Computed values

Within r2SCAN, Ta8B11 (No. 44) is found to have a K0 of 303 GPa.
Sr3Ru4Sn4 (No. 217) was studied in r2SCAN, where its K0 equals 90 GPa.
bradleyite (Na3Mg(CO3)(PO4)) was studied in r2SCAN, where its K0 equals 69 GPa.
Within r2SCAN, Pt2TiSi (No. 63) is found to have a K0 of 220 GPa.
Within r²SCAN+U, SrV4O8 (No. 12) is found to have a K0 of 83 GPa.
ScCoNiIn (No. 216) was studied in r2SCAN, where its K0 equals 123 GPa.
K2V3O8 fresnoite was studied in r²SCAN+U, where its K0 equals 42 GPa.
TlGdSe2 (No. 166) was studied in r²SCAN+rVV10, where its K0 equals 45 GPa.
HgS (I-43m) was studied in r²SCAN+rVV10, where its K0 equals 47 GPa. In the lab, HgS (cinnabar, P3121) shows a bulk modulus of 19.4 GPa (powder, compressibility data).
Within r2SCAN, Zr3Au2Al (No. 227) is found to have a K0 of 132 GPa.
Within r2SCAN, ZrNbCo (No. 69) is found to have a K0 of 164 GPa.
Within r2SCAN, BaPt2Zn3 (No. 63) is found to have a K0 of 91 GPa.
Within r2SCAN, HfZrPd (P4/nmm) is found to have a K0 of 137 GPa.
Y2Pd3ZnGa4 (No. 115) was studied in r2SCAN, where its K0 equals 111 GPa.
Within r2SCAN, Ca2Au2In3Al (Cm) is found to have a K0 of 67 GPa.
Within r²SCAN+rVV10, La6As2Se3S (No. 12) is found to have a K0 of 76 GPa.
Within r2SCAN, LaSnF7 (No. 4) is found to have a K0 of 35 GPa.
Ti2TaVC4 (No. 10) was studied in r2SCAN, where its K0 equals 285 GPa.
Within r2SCAN, BaCa4Pd5 (No. 123) is found to have a K0 of 56 GPa.
Within r²SCAN+U, CuMn2V3(PO4)6 (No. 1) is found to have a K0 of 130 GPa.
Within r2SCAN, Rh8Pt (No. 139) is found to have a K0 of 283 GPa.
NdNiAl (No. 189) was studied in r2SCAN, where its K0 equals 88 GPa.
Within r2SCAN, CaHg2 (P6/mmm) is found to have a K0 of 46 GPa.
anti-Ruddlesden-Popper Na4OI2 was studied in r2SCAN, where its K0 equals 24 GPa. Experiment gives it a bulk modulus of 52 GPa (tetragonal).
Al5P3S3 (No. 25) was studied in r2SCAN, where its K0 equals 60 GPa.
Within r²SCAN+U, Cu2FeAlO4 (No. 164) is found to have a K0 of 173 GPa.
Nb2V3W (R-3m) was studied in r2SCAN, where its K0 equals 215 GPa.
Within r²SCAN+rVV10, 1T-Nb2CS2 (No. 164) is found to have a K0 of 76 GPa.
ScTa4S8 (No. 194) was studied in r2SCAN, where its K0 equals 86 GPa.
Rh2InGe (Pmmn) was studied in r2SCAN, where its K0 equals 149 GPa.
La5Au (No. 123) was studied in r2SCAN, where its K0 equals 33 GPa.
Within r²SCAN+rVV10, SrBiAuTe3 (P21/m) is found to have a K0 of 37 GPa.